When AgCu₂Ti₂ in R3m, no. 160 is calculated with PET-OMat-S (machine-learned potential), the elastic stiffness constant C11 is 137.9 GPa, the elastic stiffness constant C12 is 90.38 GPa, the elastic stiffness constant C13 is 84.88 GPa, the elastic stiffness constant C33 is 184.4 GPa and the elastic stiffness constant C44 is 36.40 GPa. When Sc3InS3Se3 in R3m is calculated with LDA, the average volume per atom is 22 Å3/atom. When KCdSb in P4/nmm is calculated with PET-OMAD-S (machine-learned potential), the elastic stiffness constant C44 is 10.28 GPa, the VRH Poisson's ratio is 0.264, the polycrystalline longitudinal sound velocity is 2.858 km/s, the isotropic aggregate VS is 1.619 km/s and the Debye temperature (elastic) is 170.7 K. When KCdSb (P4/nmm) is measured, the longitudinal speed of sound is 2.688 km/s (tetragonal, ceramic, 300 K, ultrasonic echometer) and the transverse speed of sound is 1.565 km/s (tetragonal, ceramic, 300 K, ultrasonic echometer). We ran PBE on TiWN₂ in P4/mmm, no. 123 and found that its average volume per atom is 10 Å3/atom. We ran PW91 on CoNi₂Sn₆ in I4/mmm, no. 139 and found that its average volume per atom is 21 Å3/atom. When Bi₂O₂Se in I4/mmm, no. 139 is calculated with PET-OMat-S (machine-learned potential) (remark: without LO-TO splitting), the highest optical phonon frequency at Γ is 415 cm-1. We ran PBE on Hf₆Ni₇Ga₈Al₈ in Fm3̄m, no. 225 and found that its magnetic moment is 0.0 μ_B/atom. We ran SCAN on K₂ClBr in P4/mmm, no. 123 (pressure: 3 GPa) and found that its calculated energy band gap is 5.8 eV. When CuInW₂O₈ in P2, no. 3 (-2% [001] uniaxial strain) is calculated with PBE, the average volume per atom is 12 Å3/atom. When unstrained CuInW2O8 (C2/c) is measured, the volume is 11.68 Å³/atom (diffraction). When CdZnSSe in P3m1, no. 156 (uniaxial [0001] strain of +3.6%, laterally clamped) is calculated with LAK, the hole effective mass (harmonic mean over directions) is 0.419 m_0. When TiNiSi2 in P4/mmm (+1.5% biaxial strain in the (001) plane) is calculated with r2SCAN, the average volume per atom is 13 Å3/atom. When K₂AuF₄ in C2/m, no. 12 (initial space group C2/m) is calculated with PBEsol, the average volume per atom is 17 Å3/atom.